VMoO₅ (vanadium molybdenum oxide) [P4/n] was studied in B3LYP, where its calculated lowest direct bandgap equals 3.50 eV. As measured, it has a band gap of 1.6 eV (photoacoustic spectroscopy).

Cs₂TeI₆ [Fm3̄m] was studied in SCAN, where its calculated lowest direct bandgap equals 1.83 eV.

Within r2SCAN0, AgTaO3 [R3c] is found to have a calculated lowest direct bandgap of 4.66 eV.

Ag₂GeS₃ [Cmc2₁] (on the r2SCAN structure) was studied in mBJ, where its calculated lowest direct bandgap equals 1.68 eV. In the lab, Ag2GeS3 (Cmc21) shows a smallest direct gap of 2.13 eV (powder, UV-vis diffuse reflectance).

chalcopyrite CuGaSe₂ [I4̄2d] (on the r2SCAN structure) was studied in HISS, where its calculated lowest direct bandgap equals 1.82 eV. Experiment gives it a band gap of 1.7 eV (experimental value quoted from Samanta).

Within B3LYP, CeWO₄Cl [Pc] (on the r2SCAN+U structure) is found to have a calculated lowest direct bandgap of 3.02 eV.

BaY2CuO5 [Pnma] was studied in B3LYP, where its calculated lowest direct bandgap equals 3.69 eV.

Within HSEsol, KBiSe2 [R-3m] is found to have a calculated lowest direct bandgap of 2.07 eV. When KBiSe2 (alloy, Fm-3m) is measured, the band gap is 0.84 eV (diffuse reflectance).

In₄Se₃ (indium selenide) [Pnnm] was studied in r2SCANh, where its calculated lowest direct bandgap equals 0.99 eV. When it is measured, the band gap is 0.65 eV.

Dy₃Ga₅O₁₂ garnet was studied in DFT-r2SCAN (remark: 4f levels left out), where its calculated lowest direct bandgap equals 4.20 eV.

cubic Si₃N₄ was studied in DFT-HSE06, where its calculated lowest direct bandgap equals 4.82 eV. In experiments on Si3N4 (Fd-3m), the band gap is 4.8 eV (c (cubic)).

BiCdO₂Cl [P2₁/m] (on the r2SCAN+rVV10 structure) was studied in HISS, where its calculated lowest direct bandgap equals 4.84 eV.

Ag2In2GeSe6 [Cc] was studied in r2SCAN0, where its calculated lowest direct bandgap equals 2.42 eV. Measurements on it find a band gap of 1.62 eV (100 K, optical absorption edge).

Within HSE06+D3, BaTm₂ZnO₅ (barium thulium zinc oxide) [Pnma] (remark: 4f levels left out) is found to have a calculated lowest direct bandgap of 4.78 eV.

Within DFT-HSE06, Tl₂Hg₃Se₄ (thallium mercury selenide) [C2/c] is found to have a calculated lowest direct bandgap of 2.33 eV. As measured, it has an optical gap of 1.57 eV (at an unstated temperature).

Ba3NiTa2O9 [P-3m1] was studied in r2SCAN0, where its calculated lowest direct bandgap equals 6.27 eV.